## GST124 (GeSb2Te4), atomically thin sheet
r²SCAN results
electron affinity χ: 4.07 eV

## Ag3Ni (Pm-3m)
rSCAN results
remark: doubtful
average DOS within approximately ±0.2 eV of the Fermi level: 0.452 states/eV per atom

## hexagonal ZrMoN2 (P-6m2), at 7.5 GPa
GGA-PBEsol results
cell parameter a: 2.955 angstrom
c-axis lattice parameter: 5.522 angstrom
crystallographic density D_x: 8.561 g/cc
mean nearest-neighbour distance: 2.161 angstrom
minimum distance from Mo to its nearest neighbors: 2.126 angstrom
distance from molybdenum to the furthest atom in its first coordination sphere: 2.126 angstrom

## K2SnGeCl6 (Pm), +0.75% biaxial strain in the (100) plane
HSE06@PBE results
theoretical bandgap energy: 3.85 eV

## orthorhombic tungsten phosphide, at 12 GPa
PET-MAD-S 1.6 (machine-learned potential) results
atomic volume: 13.8 A^3/atom
experimental value: WP (Pnma) at ambient pressure: volume 14.39 Å³/atom (diffraction)

## tetragonal LuBiTi2O6 (P4/mmm)
LDA results
lowest optical phonon frequency at Γ (imaginary shown as negative): -116.2 cm⁻¹

## monoclinic Ga3Al3As5Sb (Cm), +1% biaxial strain in the (001) plane
GGA-PBE results
electron effective mass: 0.04 mₑ

## hexagonal WReS4 (P-6m2)
rev-vdW-DF2 results
formation energy: -0.67 eV atom⁻¹

## InBSb2 (R3m)
revPBE results
remark: doubtful: it includes the strain energy of another functional's geometry
formation energy: 0.40 eV atom⁻¹

## GeSiO4 (I-4)
r²SCAN results
formation energy: -2.37 eV atom⁻¹

## orthorhombic Fe2MnPtNi4 (Pmm2)
PET-OMat-S (machine-learned potential) results
remark: not the ground state
formation energy: -0.10 eV atom⁻¹

## monoclinic Na2V9O19 (C2/m)
PBE+U results
cell parameter a: 12.36 angstrom
lattice parameter b: 3.821 angstrom
c-axis lattice parameter: 15.40 angstrom
lattice parameter β (conventional cell): 103.9 deg